First-principles data

Ga<sub>2</sub>PAs (space group Pm, monoclinic), 56% unlike-species pairs, Pm ordering by PBE → formation energy -0.37 eV/atom
B<sub>4</sub>Al<sub>2</sub>N<sub>5</sub>P (space group P3m1, trigonal) by MACE-MPA-0 (machine-learned potential) → lowest optical phonon at the zone centre (negative if imaginary) 58.05 cm⁻¹
Nb4AsP3 (space group C2) by PET-OMat-S (machine-learned potential) → lowest optical phonon at the zone centre (negative if imaginary) 144.2 cm⁻¹
KLaZr2O6 (space group P4/mmm) by PBEsol+U → lowest optical phonon at the zone centre (negative if imaginary) -79.73 cm⁻¹
NaCuI<sub>2</sub> (space group P4/mmm, tetragonal) by PET-MAD-S 1.6 (machine-learned potential) (remark: without LO-TO splitting) → highest zone-center phonon frequency 194 cm-1
SnCuO<sub>2</sub> (space group Pm, monoclinic) by PBE+D3(BJ) → volume 14.1 Å³/atom
rock-salt SiC (space group Fm-3m, cubic) by LAK (remark: doubtful: it includes the strain energy of another functional's geometry) → formation energy 0.62 eV/atom; vs experiment: SiC (phase not stated): formation enthalpy -15 kcal/mol (298 K)
CdMgTe<sub>2</sub> (space group P3m1, trigonal) by HSE06@PBE → computed smallest direct gap 2.111 eV
HfZrN (space group Pm, monoclinic) by r2SCAN → longest distance from Hf to its first shell of neighbours 2.240 Å
MnBi (space group P6<sub>3</sub>/mmc, hexagonal), spin polarisation off by PBE → density of states within about 0.4 eV of the Fermi level 1.250 states/eV per atom, energy relative to the ferromagnetic start 683.1 meV per Mn atom
Ag<sub>6</sub>InSi (space group P4/mmm, tetragonal), biaxial ε<sub>∥</sub> = +1%, (001) plane by PBEsol → volume 17.0 Å³/atom
BiSb<sub>5</sub>Se<sub>9</sub>, 2D sheet, uniaxial strain of +2.4% in the sheet plane, transverse to the shortest primitive vector, no Poisson relaxation by PBEsol → computed smallest direct gap 0.757 eV
Ir<sub>2</sub>NiCu (space group I4/mmm, tetragonal) by WC → computed band gap 0.00 eV
lithiated spinel lithium cobaltate by PBE+U → formation energy -1.78 eV/atom; vs experiment: LiCoO2 (R-3m): formation enthalpy -678.1 kJ/mol (powder, 298 K, high-temperature oxide melt drop solution calorimetry)
AuAgGa<sub>2</sub> (space group Fm-3m, cubic), at p = 6 GPa by r2SCAN+D3(BJ) → density of states within about 0.2 eV of the Fermi level 0.352 states/eV per atom, mean Fermi velocity 11.60 10⁵ m/s
InAlAsSb (space group Pmm2, orthorhombic), biaxial ε<sub>∥</sub> = -0.5%, (001) plane by HSE06 → computed band gap 0.59 eV